DFT results

compound & symmetry & theory & remark & result & measured \\
\hline
Bi8Te3 & R-3m & r2SCAN+rVV10 & - & Λ at κ$_{cum}$/κ$_{L}$ = 0.5 (r2SCAN phonon BTE, 300 K) 17.0 nm; proportion of heat-carrying phonon scattering due to four-phonon interactions in an r2SCAN BTE calculation at 300 K 22.3 % & - \\
monoclinic bismuth nickelate (BiNiO$_{3}$) & P2$_{1}$/c & r2SCAN+rVV10 & the magnetic order is undecided & maximum magnetic moment on an individual atom 1.36 Bohr magnetons; magnetisation μ$_{0M}$ 0.21 T; abs((N_↑ − N_↓)/(N_↑ + N_↓)) at E$_{F}$ 24 %; energy by which FM order is favored over the best competing order 3 meV per magnetic atom & BiNiO3 (P-1): ordered moment 1.76 μB (for Ni, 5 K, neutron powder diffraction) \\